Simulation summary

formula	space group	system	theory	remark	net spin moment [Bohr magnetons per atom]	lab value
MnRh3Pt	P21/m	-	r²SCAN	not the ground state	0.58	-
AmCl3 (americium(III) chloride)	P63/m, hexagonal	-	r²SCAN	-	1.50	-
MnZnF4	P21/c	(010) surface, 9.6 Å film	LDA+U	not the ground state	0.83	-
Fe2NiGa	I4/mmm, tetragonal	-	LDA+SOC	-	1.07	Fe2NiGa (inverse Heusler, Hg2CuTi type, F-43m): saturation moment per atom = 1.222 μB (SQUID magnetometry)
MnFe2Ni3	C2/m	-	GGA-PBEsol	doubtful	0.48	-
Ni5Si	-	(010) film, about 11 Å thick, with Co for the outermost Ni	r²SCAN	-	0.60	-
VFe2Pd6	Fmmm	(001) surface, 11.5 Å film	GGA-PBEsol	doubtful	0.64	-
VO2 (vanadium dioxide)	-	slab cut parallel to the (110) plane, thickness of about 13 Å, with substitution of the outermost O by Se	r²SCAN	-	0.38	-
MnRhNiGa(1 1 0) surface	F-43m, cubic	6.2 Å thick film	HSE03	-	1.33	-
RuCo3Cu(11-20) surface	R3m, rhombohedral	3.8 Å thick film	r²SCAN	-	1.31	-
CrGe2(0 0 1) surface	Pnma, orthorhombic	4.1 Å thick film	HSE12	-	1.31	-
PtPd3Ni4	I4/mmm, tetragonal	-	WC	-	0.53	-